| Crystal | Symmetry | Case | Functional | Remark | Result | observed |
|---|---|---|---|---|---|---|
| manganese(II) perrhenate | No. 12 | - | r2SCAN+U+rVV10 | - | mean atomic volume 15 A^3/atom | - |
| CaGeP2O8 | No. 15 | hole transport | r2SCAN with spin–orbit coupling | - | Seebeck coefficient S at T = 600 K and doping concentration 1e+18 cm⁻³ 722 μV/K; Seebeck coefficient S at T = 600 K and doping concentration 1e+19 cm⁻³ 524 μV/K; Seebeck coefficient S at T = 600 K and doping concentration 1e+20 cm⁻³ 329 μV/K; Seebeck coefficient S at T = 600 K and doping concentration 1e+21 cm⁻³ 154 μV/K | - |
| PdCa2F6 | No. 64 | - | r2SCAN | - | F a-axis RMS displacement at 298 K 0.101 angstrom; rms displacement of F along the b axis at 298 K 0.103 angstrom; rms vibrational amplitude of fluorine in the c direction at 298 K 0.104 angstrom | - |
| BiCO3 | No. 166 | - | r2SCAN+rVV10 and r2SCAN | - | wavenumber of the most intense infrared band 1476 1/cm; intensity of the strongest IR band 2019 km/mol; infrared intensity sum 3575 km/mol; wavenumber of the highest-lying longitudinal polar phonon 1528 1/cm | - |
| AgHfSi2O7 | C2 | at 300 K | r2SCAN | - | phonon thermal conductivity (κ_ph) 2.2 W m⁻¹ K⁻¹; lattice thermal conductivity κ_l in the absence of isotopic disorder 2.2 W m⁻¹ K⁻¹; lattice thermal conductivity at a grain size of 100 nm 1.9 W m⁻¹ K⁻¹; lattice heat diffusivity 0.96 mm²/s; isochoric volumetric heat capacity 2.34 MJ/(m³ K); heat-capacity-weighted phonon–phonon linewidth in per cent of frequency 4.5 | - |
| grumiplucite (HgBi2S4) | - | - | r2SCAN with spin–orbit coupling | The undoped crystal's own electrons and holes change the coefficient by 10 μV/K or more up to 10¹⁸ per cm³ at 900 K, and the second set's often at heavier doping and lower temperature too. Those values hang on the gap, and on giving electrons and holes the same relaxation time. r2SCAN usually makes a gap too narrow. HSE06 gives these bands a gap of 1.35 eV | Seebeck coefficient S (undoped, DOS scattering, 600 K) -708 μV/K; Seebeck coefficient S (undoped, DOS scattering, 900 K) -510 μV/K | - |
| CuHfSiAs | No. 129 | - | r2SCAN with spin–orbit coupling | The undoped crystal's own electrons and holes change the coefficient by 10 μV/K or more up to 10²¹ per cm³ at 300 K, up to 10²¹ at 600 K and up to 10²¹ at 900 K, and the second set's often at heavier doping and lower temperature too. Those values, of which some even have their sign reversed, hang on the overlap, and on giving electrons and holes the same relaxation time. r2SCAN can close a real gap | intrinsic carrier concentration at room temperature 7.4e+20 cm^-3; intrinsic carrier concentration at 600 K 7.9e+20 cm^-3; intrinsic carrier concentration at 900 K 8.8e+20 cm^-3 | - |
| Ga3ZnON3 | No. 1 | conduction electrons | r2SCAN with spin–orbit coupling | - | Seebeck coefficient S at T = 900 K and doping concentration 1e+18 cm⁻³ -426 μV/K; Seebeck coefficient S at T = 900 K and doping concentration 1e+19 cm⁻³ -235 μV/K; Seebeck coefficient S at T = 900 K and doping concentration 1e+20 cm⁻³ -86 μV/K | - |
| L12 Ni3Ge | - | - | r2SCAN | - | mean on-site force constant Φ_ii of Ni 153 N/m; mean on-site force constant Φ_ii of Ge 138 N/m | - |
| Al4BaSe7 | No. 7 | - | r2SCAN and r2SCAN+rVV10 | signs depend on the cell's orientation | ionic contribution to the Pockels coefficient r33 -1.88 pm/V; ionic contribution to the Pockels coefficient r53 -1.32 pm/V; ionic contribution to the Pockels coefficient r13 0.94 pm/V; ionic contribution to the Pockels coefficient r42 0.71 pm/V; ionic contribution to the Pockels coefficient r51 0.73 pm/V; ionic contribution to the Pockels coefficient r23 0.53 pm/V | - |
| Zr5Ge4 | No. 92 | - | r2SCAN | - | rms vibrational amplitude of zirconium in the c direction at 298 K 0.067 angstrom; Zr RMS displacement ⊥ c at 298 K 0.067 angstrom; rms vibrational amplitude of germanium in the c direction at 298 K 0.072 angstrom; Ge RMS displacement ⊥ c at 298 K 0.071 angstrom | - |
| tetragonal Ni2BaAs2 | No. 139 | - | r2SCAN | - | computed E_g 0.0 eV | band gap = 0 eV (metallic, no gap) |
| Ni4ZrHf2Sb4 | No. 121 | - | r2SCAN | - | piezoelectric stress coefficient e_33 maximized over crystal orientation 0.02 C/m²; largest longitudinal piezoelectric charge coefficient 0.1 pC/N; maximum shear piezoelectric coefficient d 0.6 pC/N; abs(d_h) 0.0 pC/N; effective g_33 along the optimum direction 0.7 mV m/N; maximum k_t² 0.0 % | - |
| C7H3N2O6Rb | C2/c | - | r2SCAN and r2SCAN+rVV10 | - | wavenumber of the highest-lying longitudinal polar phonon 3220 1/cm | - |
| BaSi7P10 | No. 1 | - | r2SCAN with spin–orbit coupling | The undoped crystal's own electrons and holes change the coefficient by 10 μV/K or more up to 10¹⁸ per cm³ at 900 K, and the second set's often at heavier doping and lower temperature too. Those values hang on the gap, and on giving electrons and holes the same relaxation time. r2SCAN usually makes a gap too narrow. HSE06 gives these bands a gap of 1.38 eV | Seebeck coefficient α (undoped, direction of maximum σ, T = 600 K) -563 μV/K; Seebeck coefficient α (undoped, direction of maximum σ, T = 900 K) -450 μV/K; intrinsic S at T = 600 K along the principal axis with the second-largest σ -744 μV/K; intrinsic S at T = 900 K along the principal axis with the second-largest σ -510 μV/K; Seebeck coefficient S of the undoped material at 600 K along the principal axis of lowest conductivity -433 μV/K; Seebeck coefficient S of the undoped material at 900 K along the principal axis of lowest conductivity -456 μV/K | - |
| SnAlCuS4 | No. 74 | calculated at 600 K | r2SCAN | - | cubic-to-harmonic force ratio in percent at classical thermal displacements 24; 100 × τ_4ph⁻¹/τ_total⁻¹ for heat-carrying modes 13; tunnelling contribution as a percentage of thermal conductivity 11 | - |
| BaMnCO3F2 | No. 176 | calculated at 300 K | r2SCAN+U | - | phonon thermal conductivity (κ_ph) 1.4 W m⁻¹ K⁻¹; lattice thermal conductivity κ_l in the absence of isotopic disorder 1.4 W m⁻¹ K⁻¹; lattice thermal conductivity at a grain size of 100 nm 1.3 W m⁻¹ K⁻¹; lattice heat diffusivity 0.59 mm²/s; isochoric volumetric heat capacity 2.39 MJ/(m³ K); heat-capacity-weighted phonon–phonon linewidth in per cent of frequency 6.7 | - |
| ordered Ba0.5Sr1.5Ge | No. 26 | hole transport | HSE06 with spin–orbit coupling | - | Seebeck coefficient S at T = 900 K and doping concentration 1e+18 cm⁻³ -112 μV/K; Seebeck coefficient S at T = 900 K and doping concentration 1e+19 cm⁻³ 333 μV/K; Seebeck coefficient S at T = 900 K and doping concentration 1e+20 cm⁻³ 250 μV/K; Seebeck coefficient S at T = 900 K and doping concentration 1e+21 cm⁻³ 112 μV/K | - |
| FeMg2SbO6 | No. 146 | calculated at 300 K | r2SCAN+U | - | κ_lat (a axis) 12 W m⁻¹ K⁻¹; phonon thermal conductivity along b 12 W m⁻¹ K⁻¹; κ_L,c 13 W m⁻¹ K⁻¹ | - |
| CLYC (CLYC) | - | - | r2SCAN+rVV10 | - | constant-volume specific heat (Cv, 298 K) 0.415 J/(g K) | - |
| PdDySb | No. 186 | conduction electrons | r2SCAN with spin–orbit coupling | The undoped crystal's own electrons and holes change the coefficient by 10 μV/K or more up to 10²¹ per cm³ at 300 K, up to 10²¹ at 600 K and up to 10²¹ at 900 K, and the second set's often at heavier doping and lower temperature too. Those values hang on the overlap, and on giving electrons and holes the same relaxation time. In the DFT code and without spin-orbit coupling, HSE06 gives these bands no gap | Seebeck coefficient S at T = 600 K and doping concentration 1e+18 cm⁻³ -10 μV/K; Seebeck coefficient S at T = 600 K and doping concentration 1e+19 cm⁻³ -11 μV/K; Seebeck coefficient S at T = 600 K and doping concentration 1e+20 cm⁻³ -26 μV/K; Seebeck coefficient S at T = 600 K and doping concentration 1e+21 cm⁻³ -70 μV/K | - |
| strontium orthosilicate | No. 70 | - | r2SCAN | - | constant-volume specific heat (Cv, 298 K) 0.487 J/(g K) | - |
| manganese uranate | No. 74 | - | r2SCAN+U | - | F_vib including zero-point energy at 50 K 57 meV atom⁻¹; F_vib including zero-point energy at 100 K 55 meV atom⁻¹; F_vib including zero-point energy at 200 K 44 meV atom⁻¹; F_vib including zero-point energy at 298 K 25 meV atom⁻¹; F_vib including zero-point energy at 600 K -73 meV atom⁻¹; F_vib including zero-point energy at 1000 K -258 meV atom⁻¹ | - |
| AgCuMgF6 | P-31c | - | r2SCAN and HSE06 | - | electronic dielectric constant 5.80; ε_ionic 4.86; optical index n 2.41; refractive index anisotropy (Δn) 0.230; below-bandgap Fresnel reflectance 0.171; electronic polarizability 16.8 Å³ per formula unit | - |